## LaRhTe (F-43m)
r2SCAN results
compression modulus: 92 GPa

## W2VTi (Fm-3m)
r2SCAN results
compression modulus: 228 GPa

## Ni8La15O32 (Cm)
r2SCAN results
compression modulus: 149 GPa

## TiP-type zirconium monophosphide
r2SCAN results
compression modulus: 142 GPa

## Al10Mn3 (P6_3/mmc)
r2SCAN results
compression modulus: 102 GPa

## Mn2CaF6 (P4_2/mnm)
r2SCAN+U results
compression modulus: 86 GPa

## TiV2O4 (C2/m)
r2SCAN+U results
compression modulus: 156 GPa

## V2MnAg2BaO8 (P-3)
r2SCAN+U results
compression modulus: 88 GPa

## yttrium scandate (Ibca)
r2SCAN results
compression modulus: 162 GPa

## InMg3N (Pm-3m)
r2SCAN results
compression modulus: 77 GPa

## Ba2Te3 (P-1)
r2SCAN+rVV10 results
compression modulus: 29 GPa

## AgLi2Sb (F-43m)
r2SCAN results
compression modulus: 50 GPa

## umangite (Cu3Se2)
PBEsol results
compression modulus: 88 GPa

## Ni5Co2Hf2 (C2/m)
r2SCAN results
compression modulus: 197 GPa

## Mn2VGe (Fm-3m)
r2SCAN results
compression modulus: 109 GPa

## LaNiSb (F-43m)
r2SCAN results
compression modulus: 84 GPa

## rock-salt calcium selenide (Fm-3m)
r2SCAN+rVV10 results
compression modulus: 54 GPa
lab value: bulk modulus 51 GPa

## AlSrH5 (Pbcm)
r2SCAN results
compression modulus: 45 GPa

## ordered ZnGe0.5Si0.5P2 (I-4)
r2SCAN results
compression modulus: 89 GPa

## barium bromate (C2/c)
r2SCAN+rVV10 results
compression modulus: 24 GPa

## perovskite terbium manganite
r2SCAN+U results
compression modulus: 174 GPa
lab value: bulk modulus 188 GPa (orthorhombic, synchrotron XRD)

## Ir3Ni4 (I4/mmm)
r2SCAN results
compression modulus: 258 GPa

## Sc2TeS2 (Immm)
r2SCAN results
compression modulus: 55 GPa

## GeIrO4 (Cmmm)
r2SCAN results
compression modulus: 267 GPa

## magnesium cobaltite (Fd-3m)
r2SCAN results
compression modulus: 215 GPa

## InCuPt2 (P4/mmm)
r2SCAN results
compression modulus: 190 GPa

## NbTi2Si (Cmcm)
r2SCAN results
compression modulus: 157 GPa

## Al2La3Ge2 (Immm), spin-restricted
r2SCAN results
compression modulus: 62 GPa

## L12 Mn3Ge (Pm-3m)
r2SCAN results
compression modulus: 84 GPa
lab value: Mn3Ge (hexagonal, P63/mmc): bulk modulus 66 GPa (resonant ultrasound spectroscopy)

## Al2SrSb2O7 (R-3)
r2SCAN results
compression modulus: 66 GPa

## Fe3Sn (Pm-3m)
r2SCAN results
compression modulus: 140 GPa

## Mn2LaP2 (I4/mmm)
r2SCAN results
compression modulus: 79 GPa